Calculated properties

PSbSr3 (Pmmn) | r2SCAN | mean electron effective mass 0.50 m_e
Mg6MnGa2 (P-62m), (10-10) surface, 6.9 Å film | r2SCAN (remark: not the ground state) | mean distance to the nearest neighbour 2.868 Å | distance between the film's outermost nuclei 5.109 Å | shortest distance between two atoms 2.826 Å
niobium molybdenum nitride (NbMoN) (P4/nmm), (1 0 0) surface plane, d_slab = 9.2 Å | HSE06 | density of states within about 0.2 eV of the Fermi level 0.394 states/eV per atom
Ru-Rh-Pt compound Ru5RhPt2 (P3m1) | PET-OMAD-S (machine-learned potential) | bulk modulus 303 GPa
yttrium iron zinc carbide (Y2FeZnC) (P4/mmm) | PBEsol+DMFT | largest lasting moment of a d shell in the paramagnet 0.352 μB | largest instantaneous moment of a d shell 1.823 μB
Sc-Nb-Co compound ScNbCo4 (F-43m), Pt dopant on a Co site, 1 in every 16 substituted | MACE-MPA-0 (machine-learned potential) | substitution energy -0.8 eV
Ca-Mg-Cu compound Ca2MgCu2 (P-3m1), neutral Cu monovacancy, 30-atom supercell, referenced to the pure elements | HSE06 (remark: doubtful: it includes the strain energy of another functional's geometry) | formation energy 0.0 eV
zirconium selenide (ZrSe2) (P63mc), freestanding sheet, thickness of 2 layers | HSE06+D3 | calculated band gap 1.1 eV; vs measured: ZrSe2 (P-3m1): band gap = 1.1 eV (film, doped, 1 layer, 300 K, ARPES)